First-principles data

formula  space group  case  functional  remark  volume [Å³/atom]  measured
In4Al3As2Sb5  R3m  -  GGA-PBEsol  -  30.3  -
K2Mg2AsP  P4mm  SL with (m, n) = (1, 1)  DFT-LDA  -  24.5  -
LaNi2PN  Cmcm  -  PET-MAD-S 1.6 (machine-learned potential)  -  13.6  -
W2IrPt  P4/mmm  -  OFR2  -  15.0  -
V2H  C222  -  SOGGA  -  9.5  -
Hf2TaVS4Se4  C2/m  -  rVV10  -  22.6  -
Al2BP3  P3m1  external pressure of 4.5 GPa  r²SCAN  -  16.9  -
MnRu2Sn  R-3m  -  N12  -  14.6  -
BaMgZn2  Amm2  -  HSE  -  28.2  -
ZnTe  P6_422  -2.4% strain applied along the [1-100] axis  bond-order (force field)  doubtful: it relaxed to a cell whose proportions differ from the given one's by over 8%  24.4  unstrained ZnTe (F-43m): volume = 28.22 Å³/atom (diffraction)
delta-WN  P-6m2  -  r²SCAN  -  10.2  volume = 10.23 Å³/atom (diffraction)
Y3Sc3RhSi2  P-62m  -  r²SCAN  -  22.6  -
Cs3KRb2Au3Cl3  Cm  -  r²SCAN+D3(BJ)  -  39.9  -
HfZrS3Se  Pm  -  optPBE-vdW  -  24.2  -
RbBrF2  R-3m  -2.25% biaxial strain in the (0001) plane  r²SCAN+D3(BJ)  -  26.1  -
MgZnK2F6  Fm-3m  -  GGA-PBEsol  -  13.0  -